DFT results

Au3Ag2In in P-6m2, No. 187, (11-20) facet, 8.9 Å thick film by r2SCAN+SOC => work function 4.45 eV
Ti2In in I4/mmm, No. 139 by r²SCAN => calculated band gap 0.00 eV
Ca5Ga in P4/mmm, (110) surface, 5.3 Å film by r²SCAN => mean distance to the nearest neighbour 3.417 Å, distance between the film's outermost nuclei 2.662 Å, shortest distance between two atoms 3.062 Å
MgPdGa in I4mm, No. 107, neutral antisite Mg on the Ga sublattice (Mg(Ga)), supercell size: 27 atoms, reference: pure elements by PET-MAD-S 1.6 (machine-learned potential) => formation energy 0.08 eV
RhAuIn4, (101) film, about 7 Å thick ({111} on the underlying cubic axes) by v2-sregTM => calculated band gap 0.00 eV
Cd7STe6 in R3m, Al substituting for Cd (site 5 of 7), 1 in 21 by HSE06 => calculated widest gap near the Fermi level 1.024 eV, calculated gap between filled and empty levels 0.000 eV
Ti4CuTe8 in F-43m, No. 216 by SevenNet-l3i5 (machine-learned potential) => volume 27.1 Å³ per atom
SrMnPdAs2 in I-4m2, No. 119, (100) facet, 4.2 Å thick film by LDA+SOC (remark: doubtful: it includes the strain energy of another functional's geometry) => surface energy 1.00 J/m²
WPt2Ni2 in C2/m, (001) surface, 8.6 Å film by HSE06 (remark: doubtful: it includes the strain energy of another functional's geometry) => surface energy 2.60 J/m²
Pt3AuZn4 in P4/mmm, No. 123, (110) facet, 10.1 Å thick film by HSE06 (remark: doubtful) => density of states within about 0.2 eV of the Fermi level 0.300 states/eV per atom
CaAu3Sn3 in P21/m, (010) surface, 9.4 Å film by PBEsol => calculated band gap 0.00 eV
YPd2Si in P6_3/mmc, No. 194 by r2SCAN+D3(BJ)-ATM => formation energy -0.92 eV per atom
Ca5Ga2N4 in P2_1/c, No. 14 by r²SCAN => lattice constant a 6.056 Å, lattice constant b 14.26 Å, lattice constant c 4.842 Å
HfNbCuSi2 in C2/m, No. 12, Zr at the Nb position (Zr(Nb)), 1 out of 6 by HSE06 => density of states within about 0.4 eV of the Fermi level 0.218 states/eV per atom
ZrS2 in Fd-3m, No. 227, (001) facet, 10.3 Å thick film by PBEsol => ionization potential 5.86 eV [measured: ZrS2 (P-3m1): ionisation energy 6.9 eV (single crystal, (001) face, photoemission threshold)]
MgCd4S3TeSe in Pm, No. 6 by PET-OMAD-S (machine-learned potential) => transverse speed of sound in a polycrystal 1.760 km/s, elastic Debye temperature 197.3 K
Y8Ti in I4/mmm, No. 139, (101) facet, 8.8 Å thick film by PBEsol => work function 2.93 eV
ordered HgSe0.5Te0.5 in Pmn2_1, No. 31, (110) facet, 8.0 Å thick film by r²SCAN => ionization potential 5.61 eV
SrPd2Ge2 in I4/mmm, No. 139, (100) facet, 8.7 Å thick film by LDA => work function 4.09 eV
PbO2 in Pnma, Pt substituting for Pb, 1 in 8 by vdW-DF3-opt1 (remark: doubtful: it includes the strain energy of another functional's geometry) => substitution energy 0.64 eV
Y2RhSi2 in P4/mbm, No. 127 by PBEsol (remark: without LO-TO splitting) => highest zone-center phonon frequency 392 cm⁻¹
Cs2SiF6 in Fm-3m, No. 225, B at the Si position (B(Si)), 1 out of 4 by PBEsol => net spin moment of the cell 1 μB, largest spin moment on one atom 0.127 μB
NbO2I in Pnma by LDA => volume 18.3 Å³ per atom
Sn2PtS4Se2, neutral S-site vacancy (V(S)) (site 2 of 4) in a sheet, 27-site supercell by HSE06 => calculated widest gap near the Fermi level 1.385 eV, calculated gap between filled and empty levels 1.385 eV